Calculated properties

ZnMn2O4 (space group I41/amd)
functional: r2SCAN0
remark: in its own antiferromagnetic order
net magnetization: 0.00 μB/atom

monoclinic EuPO4
functional: r2SCAN
calculated electronic band gap: 0.36 eV

C40 CrSi2 (space group #180)
functional: AM05
average volume per atom: 11.5 Å³ per atom
experiment: volume = 12.02 Å³/atom (diffraction)

zinc-blende BP (space group F-43m), on the r2SCAN structure
functional: r2SCANh
calculated direct gap Eg^dir: 4.18 eV
experiment: BP (F-43m): smallest direct gap = 4.25 eV (film, photo- and electroreflectance)

YCo3B2 (space group #191)
functional: PBEsol
net magnetization: 0.00 μB/atom

rocksalt EuO
functional: LAK
bulk modulus B0: 113 GPa
experiment: bulk modulus = 110 GPa

SbSeI (space group #62), on the r2SCAN+rVV10 structure
functional: G0W0 from PBE
calculated electronic band gap: 2.04 eV
experiment: band gap = 1.7 eV

δ-TaN (space group #225)
functional: PBE
average volume per atom: 10.8 Å³ per atom
experiment: TaN (P6/mmm): volume = 11.28 Å³/atom (diffraction)

GdCd4O(BO3)3 (space group #8)
functional: HSE06+D3
heat of formation: -2.12 eV atom⁻¹

LaOs2 (space group #194)
functional: r2SCAN
heat of formation: -0.07 eV atom⁻¹

Tl2Cd2(SO4)3 (space group #198)
functional: r2SCAN0
calculated direct gap Eg^dir: 7.14 eV

galena (PbS) (space group #225)
functional: AM05
remark: without LO-TO splitting
highest optical phonon frequency at Γ: 59 cm-1
experiment: highest zone-centre phonon = 65.04 cm⁻¹ (300 K, zone-centre TO phonon)